Simulation summary

With HSE06@PBE, we obtain for Mg2ZnO3 (P-3m1) (+1% uniaxial strain along [0001]) a theoretical lowest direct bandgap of 4.721 eV.

Calculations on Li6MgO4 (P63mc) with HSE06 hybrid DFT yield a theoretical lowest direct bandgap of 5.918 eV.

With HSE06 hybrid DFT, we obtain for HgMgSeTe (Pmm2) a theoretical lowest direct bandgap of 1.249 eV.

When Cu2O (Pn-3m) is measured, the band gap is 2.17 eV (0 K, direct). With r2SCANh, we obtain for cuprite (Cu₂O) a theoretical lowest direct bandgap of 1.562 eV.

In the lab, Mg0.5Zn0.5O (alloy, P63mc) shows a band gap of 4.5 eV (film). With HSE06@PBE, we obtain for ordered Mg₀.₅Zn₀.₅O (P4/mmm) (+2% biaxial strain in the (001) plane) a theoretical lowest direct bandgap of 3.999 eV.

With HSE06@PBE, we obtain for ZnSiN₂ (R3m) (-0.8% biaxial strain in the (0001) plane) a theoretical lowest direct bandgap of 2.251 eV.

With DFT (PBE), we obtain for ordered Sn₀.₇₅Si₀.₂₅C (P-43m) a theoretical lowest direct bandgap of 1.751 eV.

With r2SCAN meta-GGA, we obtain for ordered Ge₀.₅Si₀.₅O₂ (Pmn2₁) a theoretical lowest direct bandgap of 3.888 eV.

Calculations on MgLaLuO₄ (I4mm) (at 9 GPa) with r2SCAN meta-GGA yield a theoretical lowest direct bandgap of 3.399 eV.

Calculations on MgCd₄ZnS₆ (P3m1) with PW91 yield a theoretical lowest direct bandgap of 1.366 eV.

When unstrained GaN (2H, P63mc) is measured, the band gap is 3.39 eV (300 K). With HSE06 hybrid DFT, we obtain for wurtzite GaN (P6₃mc) (on the lattice of AlN) a theoretical lowest direct bandgap of 3.878 eV.

Experiment gives ZrO2 (tetragonal, P42/nmc) a smallest direct gap of 5.87 eV (film, nanostructure, 5 nm layers in Al2O3 nanolaminate, Al2O3 absorption subtracted, optical transmission and reflection). With DFT-LDA, we obtain for ZrO2 (P42/nmc) (+2% uniaxial strain along [110], other dimensions held) a theoretical lowest direct bandgap of 3.883 eV.

With r2SCAN meta-GGA, we obtain for ordered ZnS₀.₆Te₀.₄ (C2) a theoretical lowest direct bandgap of 2.130 eV.

Calculations on Y2CoAgBi2 (R3m) (-2% biaxial strain in the (0001) plane) with DFT (PBEsol) (remark: doubtful: the gap is so narrow that the bands may be crossed or inverted) yield a theoretical lowest direct bandgap of 0.091 eV.

Calculations on Na₂SnCSiO₇ (P2₁/m) with HSE06@PBE yield a theoretical lowest direct bandgap of 5.151 eV.

Calculations on a 2D form of ordered MoTe₁.₅S₀.₅ with DFT-LDA yield a theoretical lowest direct bandgap of 1.180 eV.